* BaCdMn2O6 (P-6m2): PBE density 5.780 g/cm³, mean distance to the nearest neighbour 2.084 Å, lattice constant a 5.541 Å, lattice constant c 4.923 Å, mean distance from the Cd site to its 12 nearest neighbours 2.893 Å
* CdSn5O6 (P4mm): PBE+D3(BJ) density 6.300 g/cm³, mean distance to the nearest neighbour 2.232 Å, lattice constant a 3.889 Å, lattice constant c 13.98 Å, mean distance from the Cd site to its 4 nearest neighbours 2.203 Å
* CeRu4P12 (Im-3): LDA density 6.004 g/cm³, mean distance to the nearest neighbour 2.355 Å, lattice constant a 7.973 Å, mean distance from the Ru site to its 6 nearest neighbours 2.319 Å [experimental value: a = 8.042 Å (polycrystal, X-ray diffraction)]
* Sn3As4 (I-43d): PBE density 5.445 g/cm³, mean distance to the nearest neighbour 2.685 Å, lattice constant a 9.283 Å, shortest distance from Sn to another atom 2.685 Å